Crystal; Symmetry; Case; Method; Remark; Result; experiment
Hg1 S2 Zn1; No. 156; -; PET-OMat-S (machine-learned potential); -; "elastic tensor component C44 22.69 GPa; highest Γ-point phonon frequency of the simulation cell 308.2 cm-1"; -
Pt1 S1 Se1; -; sheet, 180°-twisted bilayer, Se-on-Se stacking; PBE+D3(BJ); doubtful; CBM depth below vacuum 5.15 eV; -
cubic perovskite SrSnO3; -; -; CHGNet 0.3.0 (machine-learned potential); -; atomic volume 13.9 Å^3/atom; SrSnO3 (Pnma): volume = 13.07 Å³/atom (diffraction)
Pd2SiGe; Pmc21; 1 + 1 superlattice; PET-OMat-S (machine-learned potential); -; bulk modulus B 133 GPa; -
Ge1 Si3 Ta2 Ti2; No. 6; -; PBE; -; formation energy -0.35 eV atom⁻¹; -
AgAu; P3m1; 4 + 4 superlattice; TPSS; doubtful; DOS near EF (about ±0.4 eV) 0.274 states/eV per atom; -
Cd2 Hg1 Se2 Te2 Zn1; No. 6; m/n superlattice, m = 1, n = 1; PBE; -; atomic volume 31.4 Å^3/atom; -
Br1 Cl1 Cs1 I1 Sn1; No. 123; m/n superlattice, m = 1, n = 1; PET-OMAD-S (machine-learned potential); -; atomic volume 39.4 Å^3/atom; -
Pt1 Se2; -; sheet, bilayer, 0° twist, Se atop Pt; PW91; -; VBM depth below vacuum 5.19 eV; -
InSn; P3m1; 2 + 2 superlattice; r2SCAN; -; atomic volume 27.0 Å^3/atom; -
InGaTe2; -; sheet, two layers, turned 180°, Te over Te; PBE+D3(BJ); -; adhesion energy between the two layers 0.183 J/m²; -
Au1 Pd2; No. 164; -; PET-OMat-S (machine-learned potential); -; atomic volume 16.2 Å^3/atom; -
FePdNiPt; P4/mmm; 1 + 1 superlattice; PBEsol; -; atomic volume 13.1 Å^3/atom; -
Se4 Sn1 Zr1; No. 10; -; HSE03; -; theoretical bandgap 0.00 eV; -
Fe2PtB3; Cmcm; -; LDA; "not the ground state; doubtful: it includes the strain energy of another functional's geometry"; formation energy -0.25 eV atom⁻¹; -
InGaS2; -; sheet, two layers, parallel, S over In; HSE06; -; theoretical bandgap 2.38 eV; -
As1 Ge1 Mg1 P1; No. 81; m/n superlattice, m = 2, n = 2; PBE; -; hole conductivity effective mass (directional harmonic mean) 0.183 mₑ; -
face-centered cubic Cu; -; -; RPBE; -; "DOS near EF (about ±0.4 eV) 0.308 states/eV per atom; polarization-averaged intraband plasma energy 8.861 eV; directionally averaged resistivity–mean free path product 6.781 10⁻¹⁶ Ω m²"; plasma energy = 8.76 eV (Drude fit to optical data)
Hf1 Se1 Te1; No. 12; -; LDA; -; DOS near EF (about ±0.4 eV) 0.205 states/eV per atom; -
Ga2 S1 Se1; -; sheet, 180°-twisted bilayer with S in the hollow position; LDA; -; theoretical bandgap 1.50 eV; -
Nb1 O4 Sc1; No. 65; -; PBE; -; atomic volume 12.1 Å^3/atom; -
Al1 Ga1 O6 Sc2; No. 146; -; SevenNet-0 (machine-learned potential); -; "elastic tensor component C44 77.03 GPa; highest Γ-point phonon frequency of the simulation cell 655.9 cm-1; Poisson's ratio (Voigt–Reuss–Hill average) 0.305; longitudinal acoustic velocity (polycrystalline average) 7.989 km s⁻¹; transverse sound velocity vt of the polycrystalline aggregate 4.232 km s⁻¹; Debye characteristic temperature from elastic data 642.3 K"; -
Al1 Fe4 Zr1; No. 51; m/n superlattice, m = 2, n = 2; PBEsol; -; "density 7.354 g/cc; nearest-neighbor distance averaged over all atoms 2.463 angstrom; lattice parameter along the a axis 4.821 angstrom; b 4.733 angstrom; unit cell dimension c 6.760 angstrom; average distance from Zr to its 16 nearest neighbors 2.858 angstrom"; -
D0a MoNi3; -; -; PBE; -; "density 9.497 g/cc; nearest-neighbor distance averaged over all atoms 2.509 angstrom; lattice parameter along the a axis 4.236 angstrom; b 5.031 angstrom; unit cell dimension c 4.463 angstrom; average distance from Mo to its 12 nearest neighbors 2.565 angstrom"; a = 4.228, b = 5.064, c = 4.448 Å (diffraction, on the paper's own axes)
Ni1 Pd1 Te4; No. 10; -; PBEsol; doubtful; formation energy -0.27 eV atom⁻¹; -
Ba3 Bi1 P1; No. 194; -; PBE; -; "density 5.071 g/cc; nearest-neighbor distance averaged over all atoms 3.249 angstrom; lattice parameter along the a axis 8.171 angstrom; unit cell dimension c 7.385 angstrom; average distance from P to its 6 nearest neighbors 3.039 angstrom"; -
W; Im-3m; -; MACE-MPA-0 (machine-learned potential); -; atomic volume 16.0 Å^3/atom; volume = 15.85 Å³/atom (diffraction)
Ag1 F6 Mg2 Rb1; No. 123; m/n superlattice, m = 2, n = 2; PBEsol; -; electron effective mass 0.72 mₑ; -
In1 S1; -; sheet, 2L, parallel orientation, S eclipsing S; optB88-vdW; -; VBM depth below vacuum 6.48 eV; -
Ge3 Pb1 Si2; No. 44; -; LDA; -; bulk modulus B 70 GPa; -
Ga1 Se1; -; sheet, 2L, parallel orientation, Se eclipsing Se; PET-OMAD-S+D3(BJ) (machine-learned potential); -; adhesion energy between the two layers 0.326 J/m²; -
Bi2 Se1 Te2; -; sheet, bilayer, 0° twist, Te atop Bi; PBE+D3(BJ); -; CBM depth below vacuum 4.50 eV; -